First-principles data

With LDA, we obtain for rhombohedral BiSb₃Te₆ (R3m, rhombohedral) ((0001)-plane biaxial strain: -3%) a computed band gap of 0.00 eV. Experimentally, unstrained BiSb3Te6 (alloy, R-3m) has a band gap of 0.17 eV (FTIR absorption edge).